Crystal & Symmetry & Case & Method & Remark & Result & expt. \\
\hline
tetragonal MgSnO$_{2}$ & P4mm, tetragonal & P = 2 GPa & LDA & - & atomic volume 15.5 Å³ per atom & - \\
WMoAl10 & P312 & +1.5% uniaxial strain along [1-100], other dimensions held & LDA & - & average DOS within approximately ±0.4 eV of the Fermi level 0.185 states/eV per atom; strain energy 2.553 meV atom⁻¹; uniaxial stress (+ tensile, − compressive) 3.656 GPa & - \\
monoclinic In$_{2}$GeSiO$_{7}$ & Cm, monoclinic & +4.5% shear deformation between [001] and [010] & PBEsol & doubtful & hole effective mass (harmonic mean over directions) 2.459 m_e & - \\
ferroelectric LiNbO$_{3}$ & R3c, rhombohedral & initial space group Cc & PBEsol & - & atomic volume 10.5 Å³ per atom & volume = 10.63 Å³/atom (293 K, diffraction) \\
hexagonal Ti$_{6}$AlSiC$_{4}$ & P$\bar{6}$m2, hexagonal & (0001) in-plane biaxial strain of +1% & r²SCAN & doubtful: the average over energy may be far from the value at the Fermi level itself, and can even change the other way & average DOS within approximately ±0.4 eV of the Fermi level 0.296 states/eV per atom & - \\
trigonal PdCo$_{2}$Si$_{6}$ & P$\bar{3}$m1, trigonal & (10$\bar{1}$0) in-plane biaxial strain of -1.5% & LDA & - & calculated band gap E$_{g}$ 0.00 eV & - \\
hexagonal V$_{2}$WMoS$_{8}$ & P$\bar{6}$m2, hexagonal & (0001) in-plane biaxial strain of +0.75% & LDA & - & average DOS within approximately ±0.4 eV of the Fermi level 0.392 states/eV per atom; largest local magnetic moment (spin contribution) 0.000 μB & - \\
Cu3Sc2AlO6 & C2/m & - & PBE0 & - & calculated minimum direct band gap 4.477 eV & - \\
FeIr2Ni & P-6m2 & on the lattice of FeCo2Ni & r²SCAN & - & average DOS within approximately ±0.2 eV of the Fermi level 1.094 states/eV per atom; Fermi-surface average of v$_{F}$ 3.707 10⁵ m/s & - \\
PtCuAl & P3m1 & - & EAM (force field) & doubtful: it relaxed to a cell whose proportions differ from the given one's by over 8% & atomic volume 14.0 Å³ per atom & - \\
Sr2CoWS6 & Fm-3m & at 4 GPa & PBE & - & atomic volume 19.8 Å³ per atom & - \\
rhombohedral InGaNAs & R3m, rhombohedral & - & PBE & - & c$_{44}$ 29.14 GPa & - \\
cubic Ni$_{4}$TiSiO$_{8}$ & F$\bar{4}$3m, cubic & +1.6% strain applied along the [001] axis & r²SCAN & - & largest local magnetic moment (spin contribution) 1.633 μB; strain energy 1.688 meV atom⁻¹; uniaxial stress (+ tensile, − compressive) 3.435 GPa & - \\
rhombohedral CSi$_{3}$ & R3m, rhombohedral & (0001) in-plane biaxial strain of -1.2% & r²SCAN & - & average DOS within approximately ±0.2 eV of the Fermi level 0.186 states/eV per atom; Fermi-surface average of v$_{F}$ 7.367 10⁵ m/s & - \\
cubic NaBr & Fm$\bar{3}$m, cubic & with the lattice vectors of AgBr & r²SCAN & - & mean distance to the closest neighbouring atom 2.892 Å; ⟨d$_{NN}$⟩ (Na site, 6-fold coordination) 2.892 Å & - \\
scheelite SrWO$_{4}$ & I4$_{1}$/a, tetragonal & (001) in-plane biaxial strain of -4.5% & PET-OMAD-S (machine-learned potential) & - & atomic volume 13.7 Å³ per atom & - \\